- rhombohedral GeSi5C5Sn in R3, biaxial ε_∥ = +2%, (0001) plane: GGA-PBE ΔE vs. the undeformed cell 13.16 meV per atom, mean biaxial stress (tension positive) 7.936 GPa
- Mo2S3Te in Imm2: MACE-MPA-0+D3(BJ) (machine-learned potential) formation enthalpy -0.78 eV atom⁻¹
- monoclinic YLuF6 in P2/m: GGA-PBE (remark: doubtful; without LO-TO splitting) highest phonon wavenumber at q = 0 (without LO–TO splitting) 444 cm-1
- 8H-SiC in P63mc, ε_[11-20] = +1.5%, uniaxial: Tersoff (force field) V/N 10.5 A^3/atom [expt.: unstrained SiC (8-layer polytype, P63mc): volume 10.34 Å³/atom (diffraction)]
- A-type Y2O3 in P-3m1: GW (G0W0@PBE) computed minimum vertical band gap 6.028 eV [expt.: Y2O3 (Ia-3): band gap 5.6 eV (approximate value)]
- monoclinic RuCoB2 in P21/m: MACE-MPA-0 (machine-learned potential) polycrystalline shear modulus in the Voigt-Reuss-Hill approximation 78.69 GPa, Hill-averaged Young's modulus 218.3 GPa
- tetragonal W6PdZn in P4/mmm, ε_[110] = -1.6%, uniaxial: GGA-PBE mean density of states in a window of roughly ±0.2 eV centred on E_F 0.623 states/eV per atom, ΔE vs. the undeformed cell 2.405 meV per atom, σ_uniaxial (tensile > 0) -2.830 GPa
- monoclinic Ge4SSe2Te in Pm: r²SCAN computed band gap 0.76 eV
- rhombohedral ordered Sn0.125Ge0.875 in R3m, biaxial ε_∥ = +3%, (0001) plane: revTPSS computed band gap 0.00 eV [expt.: Sn0.125Ge0.875 (alloy, Fd-3m): band gap 0.44 eV (film, 295 K, micro-photoluminescence peak of the direct band-edge emission)]
- Mo4Se5Te3 in Pm, -0.5% biaxial strain in the (001) plane: r²SCAN+D3(BJ)-ATM (remark: doubtful) ⟨ε_∞⟩ 13.71, n_∞ (orientational average) 3.703
- ScCu2InO4 in C2/m: GGA-PBEsol (remark: doubtful) ⟨ε_∞⟩ 5.712, n_∞ (orientational average) 2.390
- monoclinic Ta7WC6Si2 in Cm, ε_[001] = +0.8%, uniaxial: GGA-PBE V/N 12.8 A^3/atom